## ZB indium monophosphide, under uniaxial strain of -1% in the [110] direction
GW (G0W0 from PBE) results
calculated direct band gap: 1.254 eV
lab value: unstrained InP (zinc blende, F-43m): band gap = 1.34 eV (300 K)

## HfSnZr2O6Te2 in Fmm2
r2SCAN results
V/N: 19 Å3/atom

## MoO3, sheet
r2SCAN results
electron affinity χ: 6.7 eV

## monoclinic TaNbN2 in Pm, No. 6
r2SCAN results
formation energy: -1.4 eV per atom

## monoclinic PtIr2CoSi4 in Pm, No. 6
SevenNet-0 (machine-learned potential) results
formation energy: -0.7 eV per atom

## trigonal In3GaSe3S in P3m1, No. 156
PET-OMat-S+D3(BJ) (machine-learned potential) results
bulk elastic modulus: 29 GPa

## monoclinic SnGeSi2O8 in Pm, No. 6, under uniaxial strain of +0.8% in the [001] direction
r2SCAN results
longest Sn–neighbour distance in the first coordination sphere: 2.086 angstrom
average Poisson strain: -0.268 %

## cubic ruthenium tetraoxide, pressurized to 2 GPa
r²SCAN+rVV10 results
calculated direct band gap: 2.470 eV

## tetragonal LiAgO in I4/mmm, No. 139, input structure in space group I-4m2
SevenNet-0 (machine-learned potential) results
formation energy: -1.0 eV per atom

## orthorhombic TiTaMo2 in Pmmm, No. 47
PBE results
calculated energy gap: 0.0 eV

## ZrGe3O8 in P2/c, P2/c order with 50% unlike pairs
r²SCAN0 results
remark: doubtful: it includes the strain energy of another functional's geometry
ΔE relative to the C222 configuration: 4.199 meV/atom

## cubic Na2Cd3Te4 in P-43m, No. 215
AM05 results
effective mass of electrons: 0.11 m₀

## rhombohedral ZrTi2Ta2N5 in R3m, No. 160
PET-MAD-S 1.6 (machine-learned potential) results
remark: without LO-TO splitting
highest-frequency Γ mode without LO–TO splitting: 579 cm-1

## trigonal CoNiCu in P3m1, No. 156, under uniaxial strain of -1% in the [1-100] direction
PBE results
average DOS within approximately ±0.2 eV of the Fermi level: 1.115 states/eV per atom
mean Fermi velocity ⟨vF⟩: 2.928 10⁵ m/s
spin polarization near EF: -68.87 %
highest spin magnetic moment among all atomic sites: 1.649 μB
E(ε) − E(0): 0.726 meV/atom
longitudinal stress in uniaxial tension (+) or compression (−): -2.115 GPa

## alpha-SnS in Pnma
r²SCAN+rVV10 results
modulus of rigidity (Hill average): 21.32 GPa
Young's modulus (Voigt–Reuss–Hill average): 52.29 GPa
ν_VRH: 0.226
lab value: shear modulus = 23.1 GPa (at room temperature, from the speeds of sound, on a sintered polycrystal), Young's modulus = 39.6 GPa (ultrasonic pulse echo), Poisson's ratio = 0.251 (polycrystal, 97% dense, ultrasonic longitudinal and transverse speeds)

## GaAlN2 in P3m1, P3m1 order with 12% unlike pairs
SCAN results
calculated energy gap: 2.8 eV